Within BLYP, HoIr2 [Fd-3m] is found to have a formation energy per atom of -0.9 eV per atom.
mercurous sulfate (Hg2SO4) [P2/c] was studied in HSE, where its formation energy per atom equals -1.0 eV per atom. Experiment gives it a formation enthalpy of -743.1 kJ/mol (monoclinic, 298 K).
Within optB88-vdW, Cd2Re2O7 [Fd-3m] is found to have a formation energy per atom of -1.6 eV per atom.
S4TaTl3 [I-43m] was studied in B3LYP, where its formation energy per atom equals -0.9 eV per atom.
Within r2SCAN+D4, Na2WO4 [Fd-3m] is found to have a formation energy per atom of -2.4 eV per atom. Experimentally, it has a formation enthalpy of -1544.7 kJ/mol (single crystal, 298.15 K, solution calorimetry).
X2-Y2SiO5 [C2/c] was studied in BLYP, where its formation energy per atom equals -3.5 eV per atom. Experimentally, it has a formation enthalpy of -2868 kJ/mol, or -3.716 eV/atom (high-temperature drop solution calorimetry).
indium niobate (InNbO4) [P2/c] was studied in r2SCAN+rVV10, where its formation energy per atom equals -2.6 eV per atom.
Within BLYP, P2S6Sn [R3] (remark: it relaxed far from the starting structure) is found to have a formation energy per atom of -0.2 eV per atom.